Q: What does r²SCAN give for the (110) surface of ScCo (space group Pm-3m) (outermost layer ScCo, subsurface ScCo)?
A: The work function φ is 4.20 eV.

Q: What does r²SCAN give for the (001) surface of YTiGe (space group I4/mmm) (ending in Y over Ge)?
A: The work function φ is 2.36 eV.

Task: estimate the r²SCAN result for the (100) surface of A15 trivanadium silicide (space group Pm-3n) (outermost layer a half layer of V, subsurface V2Si).
Answer: work function φ 3.76 eV
In the lab, V3Si (A15 (beta-tungsten structure), Pm-3n) shows a work function of 4.4 eV ((001) face, previous measurement quoted).

Q: What does r²SCAN give for the (02-21) surface of Sr3CaRhO6 (space group R-3c) (outermost layer O, subsurface O, SrCaO (out of SrCaO2) and O)?
A: The work function φ is 4.22 eV.

Q: What does r²SCAN give for the (100) surface of MgCuAs (space group P4/nmm) (outermost layer a half layer of MgCuAs, subsurface MgCuAs)?
A: The work function φ is 3.79 eV.

Task: estimate the r²SCAN result for the (100) surface of GaTi4S8 (space group F-43m) (ending in 2 S over 2 S and 2 Ti).
Answer: work function φ 4.90 eV

Task: estimate the r²SCAN result for the (101) surface of Fe2As (space group P4/nmm) (ending in Fe over Fe and As).
Answer: work function φ 4.61 eV

Q: What does r²SCAN give for the (141) surface of Ni7Ge4 (space group Imm2) (ending in NiGe over 4 Ni)?
A: The work function φ is 4.84 eV.

Task: estimate the r²SCAN result for the (0001) surface of LaMg2Ni9 (space group R-3m) (outermost layer LaNi2, subsurface 3 Ni).
Answer: work function φ 3.28 eV

Q: What does r²SCAN give for the (10-10) surface of Nb3VSn2C2 (space group P3m1) (outermost layer Sn (out of NbVSn), subsurface 2 Nb (out of Nb2Sn) and 2 C)?
A: The work function φ is 3.75 eV.

Task: estimate the r²SCAN result for the (10-11) surface of Co2Al5 (space group P6_3/mmc) (outermost layer 2 Al, subsurface 2 Al and Al).
Answer: work function φ 4.11 eV

Task: estimate the r²SCAN result for the (101) surface of MgZr3N4 (space group I4/mmm) (outermost layer MgN, subsurface ZrN).
Answer: work function φ 2.38 eV

Q: What does r²SCAN give for the (011) surface of W2CoB2 (space group Immm) (ending in half a plane of Co over WB)?
A: The work function φ is 4.53 eV.

Task: estimate the r²SCAN result for the (10-11) surface of Zr3Pd4 (space group R-3) (outermost layer Pd, subsurface Zr2Pd).
Answer: work function φ 4.15 eV

Q: What does r²SCAN give for the (011) surface of Cu7Ag (space group Pmmm) (outermost layer Cu, subsurface Cu, Cu and Ag)?
A: The work function φ is 4.40 eV.

Task: estimate the r²SCAN result for the (0001) surface of hexagonal perovskite Ba3MgIr2O9 (outermost layer BaO3, subsurface Ir).
Answer: work function φ 3.99 eV

Task: estimate the r²SCAN result for the (110) surface of HfV2Ga4 (space group I4/mmm) (outermost layer HfGa2, subsurface Ga).
Answer: work function φ 4.06 eV

Q: What does r²SCAN give for the (110) surface of TiCuB (space group Cmcm) (outermost layer a half layer of Ti, subsurface Cu)?
A: The work function φ is 3.62 eV.

Task: estimate the r²SCAN result for the (100) surface of Ru2Ge3 (space group P-4c2) (outermost layer Ge, subsurface 2 Ru).
Answer: work function φ 4.76 eV

Task: estimate the r²SCAN result for the (110) surface of Mo5SiB2 (space group I4/mcm) (ending in B over Mo4B2).
Answer: work function φ 4.76 eV

Task: estimate the r²SCAN result for the (100) surface of La2MgPd2 (space group P4/mbm) (outermost layer Mg, subsurface Pd).
Answer: work function φ 3.34 eV

Task: estimate the r²SCAN result for the (001) surface of Ti8S3 (space group C2/m) (outermost layer S, subsurface Ti and Ti).
Answer: work function φ 3.86 eV

Q: What does r²SCAN give for the (0001) surface of CaZnSn (space group P63/mmc) (ending in Ca over ZnSn)?
A: The work function φ is 2.82 eV.

Task: estimate the r²SCAN result for the (10-10) surface of BaSrNi4Ge2 (space group P-6m2) (outermost layer a half layer of BaNi2, subsurface SrNi2).
Answer: work function φ 2.85 eV

Task: estimate the r²SCAN result for the (011) surface of Sc5Ag4Si6 (space group Immm) (outermost layer Si, subsurface Sc).
Answer: work function φ 3.36 eV

Task: estimate the r²SCAN result for the (01-15) surface of YFe2O4 (space group R-3m) (outermost layer Fe, subsurface O, O and Y).
Answer: work function φ 3.82 eV

Task: estimate the r²SCAN result for the (001) surface of Ca2Pt4Ge3Si (space group P-4m2) (outermost layer Ge, subsurface 2 Pt).
Answer: work function φ 4.47 eV

Q: What does r²SCAN give for the (001) surface of WMoNiB2 (space group Imm2) (outermost layer Mo, subsurface W)?
A: The work function φ is 4.64 eV.

Q: What does r²SCAN give for the (110) surface of Rb3Au7 (space group Cmmm) (outermost layer RbAu, subsurface Rb)?
A: The work function φ is 2.66 eV.

Q: What does r²SCAN+rVV10 give for the (001) surface of Sr10Bi4O3 (space group I4/mmm) (outermost layer Sr2O, subsurface SrBi)?
A: The work function φ is 3.03 eV.

Q: What does r²SCAN give for the (101) surface of LaRu2GeP (space group I4mm) (outermost layer P, subsurface Ru)?
A: The work function φ is 4.55 eV.

Q: What does r²SCAN give for the (111) surface of Heusler Co2TiAl (outermost layer a half layer of Co, subsurface Al)?
A: The work function φ is 4.03 eV.